Q: What does HSE06 give for YbPdF6 (R-3)?
A: The computed least direct gap is 2.58 eV.

Q: What does HSE06 give for C11H14N2O7S (P21)?
A: The computed least direct gap is 4.91 eV and the computed band gap with spin-orbit coupling is 4.89 eV.

Task: estimate the HSE06 result for K2ZrV2O8 (P-3).
Answer: computed least direct gap 5.13 eV and computed band gap with spin-orbit coupling 5.02 eV

Task: estimate the HSE06 result for K3LuP2 (Ibam).
Answer: computed least direct gap 1.78 eV and computed band gap with spin-orbit coupling 1.77 eV

Task: estimate the HSE06 result for RbIn2TaBr8 (P2/m).
Answer: computed least direct gap 0.99 eV, computed band gap with spin-orbit coupling 0.86 eV and computed least direct gap with spin-orbit coupling 0.94 eV

Task: estimate the r2SCAN+rVV10 result for C10H12Cl4CoN2 (P-1).
Answer: computed least direct gap 1.87 eV

Task: estimate the HSE06 result for Tl2YScS4 (P2/m).
Answer: computed least direct gap 2.01 eV, computed band gap with spin-orbit coupling 1.34 eV and computed least direct gap with spin-orbit coupling 1.88 eV

Q: What does HSE06 give for KInSe2 (C2/c)?
A: The computed least direct gap is 2.53 eV and the computed band gap with spin-orbit coupling is 2.44 eV.
Experimentally, KInSe2 (C2/c) has a band gap of 2.71 eV (film, UV/visible spectroscopy).

Q: What does HSE06 give for SiC (P3m1)?
A: The computed least direct gap is 3.86 eV and the computed band gap with spin-orbit coupling is 2.63 eV.
In experiments on SiC (3C, F-43m), the smallest direct gap is 6.0 eV (298 K). In experiments on SiC (4H, P63mc), the band gap is 3.3 eV.

Task: estimate the HSE06 result for Na3Sr3SbAs2 (P-62m).
Answer: computed least direct gap 1.45 eV, computed band gap with spin-orbit coupling 1.36 eV and computed least direct gap with spin-orbit coupling 1.36 eV

Q: What does HSE06 give for SrZn2N2 (P-3m1)?
A: The computed least direct gap is 1.66 eV and the computed band gap with spin-orbit coupling is 1.66 eV.
In the lab, it shows a band gap of 1.6 eV (powder).

Q: What does HSE06 give for C32H28Br2N8O2 (P-1)?
A: The computed least direct gap is 3.56 eV and the computed band gap with spin-orbit coupling is 3.55 eV.